Q: What does HLE17 give for MgMn₃SeSTe₂ (Pm) (keeping the MgCd₃SeSTe₂ lattice)?
A: The largest atomic spin magnetic moment is 4.565 Bohr magnetons.

Task: estimate the PBEsol+SOC result for ordered Mo$_{0.25}$W$_{0.75}$O$_{2}$ (Pm$\bar{3}$m, no. 221) (remark: doubtful: a missing or small moment may come from starting with too little spin, or none).
Answer: largest atomic spin magnetic moment 0.001 Bohr magnetons

Task: estimate the LDA result for V$_{2}$K$_{2}$Br$_{5}$Cl (Amm2, no. 38) (remark: not the ground state).
Answer: largest atomic spin magnetic moment 2.865 Bohr magnetons

Q: What does HSE give for MoCdF$_{6}$ (R$\bar{3}$, no. 148) (remark: doubtful: it relaxed to a cell whose proportions differ from the given one's by over 8%)?
A: The largest atomic spin magnetic moment is 1.289 Bohr magnetons.

Q: What does PBEsol0 give for FeCa$_{2}$O$_{3}$ (P$\bar{3}$m1, no. 164)?
A: The largest atomic spin magnetic moment is 3.638 Bohr magnetons.

Q: What does HSEsol give for MnFr$_{2}$I$_{2}$Cl$_{4}$ (I4/mmm, no. 139) (+1% (001) biaxial strain, out-of-plane dimension fixed)?
A: The largest atomic spin magnetic moment is 3.664 Bohr magnetons, the E(ε) − E(0) is -36.91 meV/atom and the mean biaxial stress (tension positive) is 0.332 GPa.

Q: What does LDA give for HgMnCl$_{2}$ (C2/m, no. 12)?
A: The largest atomic spin magnetic moment is 4.220 Bohr magnetons.

Q: What does AM05 give for CrLi$_{2}$OF$_{5}$ (Cm, no. 8)?
A: The largest atomic spin magnetic moment is 1.069 Bohr magnetons.

Task: estimate the mTASK result for RuLaBa$_{2}$O$_{6}$ (R$\bar{3}$, no. 148) (-2% [11$\bar{2}$0] uniaxial strain) (remark: not the ground state).
Answer: largest atomic spin magnetic moment 2.238 Bohr magnetons
Experiment gives unstrained RuLaBa2O6 (P-1) an ordered moment of 1.96 μB (powder, for Ru, neutron diffraction).

Task: estimate the r²SCAN result for Pb$_{2}$FeNaO$_{6}$ (R3, no. 146).
Answer: largest atomic spin magnetic moment 2.274 Bohr magnetons

Task: estimate the M06-SX result for BaMn2BiAs (I4mm) (remark: not the ground state).
Answer: largest atomic spin magnetic moment 4.232 Bohr magnetons

Task: estimate the mTASK result for FeO$_{2}$ (P4$_{2}$nm, no. 102) (uniaxial [100] strain of +1.6%, laterally clamped).
Answer: largest atomic spin magnetic moment 3.439 Bohr magnetons

Task: estimate the r²SCAN result for VF2Cl2 (P2/c) (at 4.5 GPa).
Answer: largest atomic spin magnetic moment 0.905 Bohr magnetons

Task: estimate the PBEsol+U result for NbFePbSrO$_{6}$ (F$\bar{4}$3m, no. 216) (remark: not the ground state).
Answer: largest atomic spin magnetic moment 4.388 Bohr magnetons

Q: What does HISS give for PtPd$_{2}$MnO$_{6}$ (Cmmm, no. 65)?
A: The largest atomic spin magnetic moment is 4.498 Bohr magnetons.

Task: estimate the r2SCAN+rVV10 result for SnCoAg$_{2}$S$_{4}$ (I$\bar{4}$2m, no. 121) (remark: not the ground state).
Answer: largest atomic spin magnetic moment 2.366 Bohr magnetons

Task: estimate the GGA-PBEsol result for NiPdF$_{6}$ (R$\bar{3}$, no. 148) (strained +1.5% in shear between [0001] and [11$\bar{2}$0]).
Answer: largest atomic spin magnetic moment 1.546 Bohr magnetons, E(ε) − E(0) 0.483 meV/atom and shear stress 0.882 GPa

Task: estimate the PBEsol+U result for MnSiO$_{3}$ (R$\bar{3}$, no. 148) (+1.6% (0001) biaxial strain, out-of-plane dimension fixed).
Answer: largest atomic spin magnetic moment 4.610 Bohr magnetons

Q: What does PBEsol+SOC give for AgMoFr$_{2}$Cl$_{6}$ (Fm$\bar{3}$m, no. 225)?
A: The largest atomic spin magnetic moment is 2.495 Bohr magnetons and the largest absolute orbital contribution to an atom's magnetic moment is 0.079 Bohr magnetons.

Q: What does GGA-PBEsol give for LiFeF6 (P312) (remark: doubtful: two programs disagree under PBEsol)?
A: The largest atomic spin magnetic moment is 2.212 Bohr magnetons.

Q: What does HSE give for GaNiF$_{6}$ (R$\bar{3}$, no. 148) (remark: doubtful: a missing or small moment may come from starting with too little spin, or none)?
A: The largest atomic spin magnetic moment is 0.927 Bohr magnetons.

Task: estimate the GGA-PBEsol result for Co$_{2}$BaF$_{6}$ (P$\bar{3}$1m, no. 162) (uniaxial [11$\bar{2}$0] strain of +2.4%, laterally clamped).
Answer: largest atomic spin magnetic moment 2.631 Bohr magnetons, E(ε) − E(0) 2.252 meV/atom and axial stress under uniaxial loading (tensile positive) 1.963 GPa

Task: estimate the vdW-DF-C09 result for MnSrF$_{6}$ (R$\bar{3}$m, no. 166).
Answer: largest atomic spin magnetic moment 2.635 Bohr magnetons

Task: estimate the HSEsol result for Ba3NiO4 (R-3c).
Answer: largest atomic spin magnetic moment 1.478 Bohr magnetons